Calculated properties

When zinc-blende cadmium selenide (F-43m, No. 216) (+1.5% uniaxial strain along [111]) is calculated with OFR2, the average electron effective mass is 0.07 m_e. Experimentally, CdSe (F-43m) has an electron mass of 0.119 m_e (film, doped, 10.5 nm, 4.2 K, cyclotron resonance).

We ran r2SCAN on Zn2Sc3AlO8 (R-3m) and found that its average electron effective mass is 0.40 m_e.

When ordered CsHgBrI₁.₅Cl₀.₅ (Pm, No. 6) (-0.8% uniaxial strain along [001]) is calculated with SOGGA, the average electron effective mass is 0.56 m_e.

When ordered HfSn₀.₅Si₀.₅O₄ (P2/m, No. 10) is calculated with optB88-vdW, the average electron effective mass is 0.45 m_e.

When Mg2 S4 Sn1 (I-42m, No. 121) is calculated with BLYP+D3(BJ), the average electron effective mass is 0.34 m_e.

When InAlCl6 (C2) is calculated with LDA, the average electron effective mass is 0.72 m_e.

We ran AK13 on Al3 As6 Ga2 In1 (P3m1, No. 156) and found that its average electron effective mass is 0.21 m_e.

When Bi1 F8 K2 Lu1 (P4/mmm, No. 123) is calculated with PBEsol+D3(BJ), the average electron effective mass is 0.63 m_e.